[PET-OMAD-S (machine-learned potential)] Ga2Al3P4As [R3m]: Debye characteristic temperature from elastic data = 427.2 K
[PBE+D3] BiSbTe3 [Cm], sheet, 2 layers: IP = 4.8 eV
[PBE] orthorhombic CoFeB₂ [#38], (0 1 0) surface plane, film 8.6 angstroms in thickness: calculated bandgap = 0.0 eV
[PBEsol] Mg2Cd2S2TeSe [Cmm2]: crystallographic density D_x = 4.221 g/cm^3, mean NN distance = 2.540 Å, mean separation ⟨d⟩ between selenium and its 4 closest neighbors = 2.610 Å, mean separation ⟨d⟩ between tellurium and its 4 closest neighbors = 2.735 Å
[r²SCAN] tetragonal Ru₂YSi₂ [#139], (1 0 0) surface plane, film 4.1 angstroms in thickness: workfunction = 4.3 eV
[PBEsol] orthorhombic copper(II) sulfide, (0 0 1) surface plane, film 13.7 angstroms in thickness: workfunction = 3.2 eV
[r2SCAN+rVV10] triclinic BiSb₃Te₆ [#1], substitutional I impurity at the Te site (ITe) (site 3 of 6), sublattice concentration 1/18: calculated largest E_g near the Fermi energy = 0.280 eV, calculated HOMO-LUMO gap = 0.000 eV [measured: undoped BiSb3Te6 (alloy, R-3m): band gap 0.17 eV (FTIR absorption edge)]
[PBE] Cu [Fm-3m], neutral Cu vacancy, 27-atom cell, from the pure elements (remark: doubtful: it includes the strain energy of another functional's geometry): ΔE_f = 1.1 eV [measured: Cu (fcc, Fm-3m): vacancy formation energy 1.31 eV (positron annihilation)]
[HSE06] trigonal Ga₆P₂NAs₃ [#157]: calculated bandgap = 0.4 eV
[PBE+D3(BJ)] wurtzite aluminum antimonide, (11-20) surface plane, film 4.4 angstroms in thickness: IP = 5.3 eV [measured: AlSb (F-43m): ionisation energy 5.2 eV]
[SevenNet-0 (machine-learned potential)] rhombohedral ordered ScAl₀.₅Ga₀.₅O₃ [#146]: isotropic aggregate V_S = 4.352 km s⁻¹, Debye characteristic temperature from elastic data = 659.2 K
[r2SCAN+D3(BJ)] CdHgSTe [P3m1], (11-20) surface, 8.7 Å film: IP = 5.7 eV